Calculations on W3MoS8 (space group P-6m2) with rVV10 yield an a of 3.214 angstrom, a c of 24.93 angstrom, a mass density of 6.731 g/cc and a nearest-neighbor distance averaged over all atoms of 2.439 angstrom.
With DFT-PBEsol, we obtain for KLaSiS$_4$ (space group P2$_1$/m, No. 11) (under uniaxial strain of -1.5% in the [100] direction) an energy relative to the unstrained structure of 0.684 meV atom⁻¹ and an applied uniaxial stress (σ > 0 for tension) of -0.524 GPa.
With DFT-PBE, we obtain for K$_7$MnAs$_4$ (space group Pmn2$_1$, No. 31) a volume per atom of 33.1 Å^3/atom.
With DFT-PBEsol, we obtain for niobium diselenide (space group Pa$\bar{3}$, No. 205) (at 3 GPa) an a of 6.268 angstrom, a mass density of 6.765 g/cc, a nearest-neighbor distance averaged over all atoms of 2.576 angstrom and a mean bond length between the Nb site and its 6 nearest neighbours of 2.576 angstrom. In experiments on NbSe2 (P63/mmc) at ambient pressure, the density is 6.3 g/cm³.
With DFT-r2SCAN, we obtain for metacinnabar (mercury sulfide) (at the lattice parameters of CdS) (remark: without LO-TO splitting) a maximum zone-center phonon frequency (no LO-TO splitting) of 177 cm⁻¹. Measurements on HgS (F-43m) find a highest zone-centre phonon of 177 cm⁻¹ (film, optical spectra).
Calculations on erbium disilicide (space group P6/mmm, No. 191) ((0001) biaxial strain, ε = -3%) with DFT (LDA) (remark: doubtful) yield an electronic density of states near the Fermi level (within about 0.2 eV) of 2.644 states/eV per atom and an average Fermi velocity of 0.973 10⁵ m/s.
Calculations on ZrWSe$_5$ (space group I4mm, No. 107) (at 3 GPa) with DFT-PBE yield a volume per atom of 37.5 Å^3/atom.
Calculations on defect chalcopyrite cadmium thioaluminate ((110) plane strained biaxially by +2.4%, remaining dimensions unchanged) with DFT-PBEsol yield an energy relative to the unstrained structure of 7.054 meV atom⁻¹ and an average in-plane stress (tensile positive) of 2.197 GPa.
Calculations on Ta$_2$NbN$_3$ (space group P$\bar{6}$m2, No. 187) (under uniaxial strain of +0.8% in the [1$\bar{1}$00] direction) with DFT-PBE yield an electronic density of states near the Fermi level (within about 0.2 eV) of 0.053 states/eV per atom, an energy relative to the unstrained structure of 1.232 meV atom⁻¹ and an applied uniaxial stress (σ > 0 for tension) of 4.215 GPa.
With PET-OMat-S (machine-learned potential), we obtain for Ba$_3$Sr$_3$Pb$_2$S$_2$ (space group P$\bar{4}$m2, No. 115) a volume per atom of 41.0 Å^3/atom.
Calculations on WMo$_2$C$_3$ (space group P$\bar{6}$m2, No. 187) (at 6 GPa) with PET-OMAD-S (machine-learned potential) yield a volume per atom of 10.0 Å^3/atom.
With DFT (LDA), we obtain for manganese monosilicide (space group P2$_1$3, No. 198) (at the lattice parameters of MnGe) a magnetization M of 1.01 Bohr magnetons per atom. Measurements on unstrained MnSi (P213) find a saturation moment per atom of 0.2 μB (below Curie temperature).
With DFT-PBEsol, we obtain for SnSiO$_3$ (space group P2/c, No. 13) a volume per atom of 13.3 Å^3/atom.
Calculations on MnFePt$_6$ (space group P4/mmm, No. 123) ((001) plane strained biaxially by +3%, remaining dimensions unchanged) with DFT-PBE yield a nearest-neighbor distance averaged over all atoms of 2.803 angstrom, a shortest Pt–neighbor distance in the first coordination shell of 2.792 angstrom and a maximum first-shell bond length around platinum of 2.852 angstrom.
With GLLB-SC, we obtain for Sn2GeSeTe2 (space group P3m1) a computed VBM–CBM gap of 0.70 eV.
With PBE0@PBE, we obtain for Be$_3$ZnO$_4$ (space group Amm2, No. 38) a computed VBM–CBM gap of 6.26 eV.
With DFT (LDA), we obtain for TiPdNi2Si4 (space group Pm) an E$_{form}$ of -0.48 eV/atom.
Calculations on PdNi3SiGe3 (space group Pm) (+3.38% shear strain between [001] and [010]) with DFT-PBEsol yield an electronic density of states near the Fermi level (within about 0.2 eV) of 0.311 states/eV per atom, an energy relative to the unstrained structure of 3.776 meV atom⁻¹ and a shear component of the stress tensor of 2.655 GPa.
With DFT-PBEsol, we obtain for a nanosheet of Nb$_2$CO$_2$ (-2% equibiaxial in-plane strain) a nearest-neighbor distance averaged over all atoms of 2.086 angstrom, a height difference Δz between the highest and lowest atoms of 4.706 angstrom, a shortest Nb–neighbor distance in the first coordination shell of 2.067 angstrom and a maximum first-shell bond length around niobium of 2.163 angstrom.
With DFT-PBEsol, we obtain for Pb2ZrTiO6 (space group P4/mmm) a lowest zone-center optical phonon frequency (negative if imaginary) of -252.4 cm⁻¹, a relative permittivity ε$_r$ (electronic contribution, averaged over directions) of 7.689, an orientationally averaged refractive index in the long-wavelength limit of 2.773 and a n$_e$ − n$_o$ of -0.004. In the lab, PbZr0.5Ti0.5O3 (alloy, P4mm) shows a refractive index of 2.54 (film, ellipsometry at 633 nm). In the lab, PbZr0.5Ti0.5O3 (perovskite, P4mm) shows an electronic permittivity of 5.64 (film, spectroscopic ellipsometry).
With GFN1-xTB (tight binding), we obtain for W$_3$MoSe$_8$ (space group P$\bar{6}$m2, No. 187) (remark: doubtful: it relaxed to a cell whose proportions differ from the given one's by over 8%) a volume per atom of 19.0 Å^3/atom.
With DFT-PBE, we obtain for Mg$_6$S$_3$Se$_2$Te (space group P3m1, No. 156) a volume per atom of 26.0 Å^3/atom.
Calculations on BeCd2HgTe4 (space group Pm) (-0.75% biaxial strain in the (010) plane) with DFT-PBE yield a m$_e$* of 0.07 m0.
Calculations on CaCuP (space group P6$_3$/mmc, No. 194) (under uniaxial strain of -3% in the [0001] direction) with DFT-r2SCAN yield an a of 4.031 angstrom, a c of 7.655 angstrom, a mass density of 4.150 g/cc, a nearest-neighbor distance averaged over all atoms of 2.556 angstrom, a shortest Ca–neighbor distance in the first coordination shell of 3.013 angstrom and a maximum first-shell bond length around calcium of 3.013 angstrom. When unstrained CaCuP (P63/mmc) is measured, a = 4.056, c = 7.805 Å (powder XRD).